Within PBEsol+DMFT, half-Heusler TiPtSn is found to have a largest persistent d-electron local moment in the paramagnet of 0.041 μB and a maximum instantaneous local moment of a d shell of 1.600 μB. Cu₅In₂Sn (I4/mmm) was studied in DFT-PBEsol, where its formation energy from the elements equals 0.12 eV per atom. Within vdW-DF2, Mg2GdAg (I4/mmm) (at 1.5 GPa) is found to have an electronic DOS in a window of about ±0.4 eV centered on the Fermi energy of 1.671 states/eV per atom and a maximum local spin moment of 6.847 μB. Within HSEsol, K₃TeO₄F (P4̄3m) is found to have a calculated Eg^dir of 5.064 eV. Within DFT (LDA), Co₂Pt (Cmcm) (uniaxial [100] strain of -3.6%) is found to have an electronic DOS in a window of about ±0.2 eV centered on the Fermi energy of 0.809 states/eV per atom, a spin polarization near the Fermi level of -55.16 %, a maximum local spin moment of 1.706 μB, an orbital magnetic moment of the most magnetic element of 0.046 μB, a strain energy per atom of 13.17 meV atom⁻¹ and an applied uniaxial stress (σ > 0 for tension) of -10.48 GPa. Cs₃NaTe₄ (Immm) was studied in hybrid DFT (HSE06), where its calculated E_gap equals 0.99 eV. B₄BiAsSb₂ (Amm2) ((001) biaxial strain, ε = +0.8%) was studied in DFT (LDA), where its lowest photon energy hν with α ≥ 10 μm⁻¹ equals 2.470 eV, its power reflection coefficient at 589 nm equals 37.54 %, its refractive index at a wavelength of 589 nm equals 4.162, its k (589 nm) equals 0.102, its refractive index at a wavelength of 193 nm equals 1.385 and its k (193 nm) equals 3.169. Cu₂CoO₃ (Pmmn) was studied in hybrid DFT (HSE06) (remark: doubtful), where its maximum local spin moment equals 2.694 μB. Zn₂SeO (P4̄m2) was studied in DFT-PBEsol, where its arithmetic mean of the Voigt and Reuss shear moduli equals 31.01 GPa, its E_VRH equals 83.84 GPa, its elastic tensor component C11 equals 159.3 GPa, its elastic tensor component C12 equals 69.83 GPa and its elastic tensor component C13 equals 79.23 GPa. Sn6Ge5Si5 (P3m1) was studied in GFN1-xTB (tight binding), where its V/N equals 26.4 Å³ per atom. Within DFT (r2SCAN), HfTiP (P6̄2m) (uniaxial [112̄0] strain of +0.5%) is found to have a V/N of 16.0 Å³ per atom. Ba2GeSe4 (P21/m) (+2% biaxial strain in the (100) plane) was studied in DFT (r2SCAN), where its mh* (harmonic average over directions) equals 0.552 m0, its strain energy per atom equals 3.091 meV atom⁻¹ and its average in-plane normal stress (+ tensile, − compressive) equals 0.819 GPa. ZrPtAl (P6̄2m) (uniaxial [11̄00] strain of -1%) was studied in rev-vdW-DF2 (remark: doubtful: the average over energy may be far from the value at the Fermi level itself, and can even change the other way), where its electronic DOS in a window of about ±0.2 eV centered on the Fermi energy equals 0.680 states/eV per atom. Within PBEsol+SOC, Heusler Co₂MnGa is found to have a net magnetization of 1.02 Bohr magnetons per atom. Experimentally, it has a saturation moment per atom of 1.012 μB (L21 full Heusler (Cu2MnAl type), magnetometry). Within hybrid DFT (HSE06), Zr4Pd4In2BiSb (I-4) is found to have a calculated Eg^dir of 0.660 eV. Within DFT (r2SCAN), cubic perovskite SrFeO3 (Pm-3m) (+2% biaxial strain in the (111) plane, other dimensions held) (remark: doubtful) is found to have a strain energy per atom of 10.33 meV atom⁻¹. CaAu₄Bi₄ (I4/m) was studied in hybrid DFT (HSE06), where its calculated E_gap equals 0.00 eV. TaMoN (P4/nmm) (uniaxial [001] strain of -1%) was studied in DFT-PBEsol, where its power reflection coefficient at 589 nm equals 45.64 %, its refractive index at a wavelength of 589 nm equals 3.584, its k (589 nm) equals 2.315, its refractive index at a wavelength of 193 nm equals 1.474 and its k (193 nm) equals 2.373. Y₂ZnSnO₆ (C2/m) was studied in DFT-PBEsol, where its average electron effective mass equals 0.42 m0. Within GFN1-xTB (tight binding), TiMoSi₆C₈ (R3m) (at p = 15 GPa) is found to have a calculated E_gap of 0.00 eV. LaAuZnSb₂ (P3m1) (same cell size and shape as LaAuZnAs₂) was studied in hybrid DFT (HSE06), where its electronic DOS in a window of about ±0.2 eV centered on the Fermi energy equals 0.056 states/eV per atom. BaP₂O₄H₄ (Ccce) (+1% strain along the [001] axis, no transverse cell relaxation) was studied in DD-r2SCANH, where its calculated E_gap equals 8.33 eV. A sheet of WMoO6 (-0.8% biaxial strain in its plane) was studied in hybrid DFT (HSE06), where its average electron effective mass equals 0.49 m0. Within rVV10, 2H-niobium diselenide (P6₃/mmc) (uniaxial [112̄0] strain of -1%) is found to have a V/N of 22.9 Å³ per atom. In the lab, unstrained NbSe2 (P63/mmc) shows a volume of 21.44 Å³/atom (diffraction).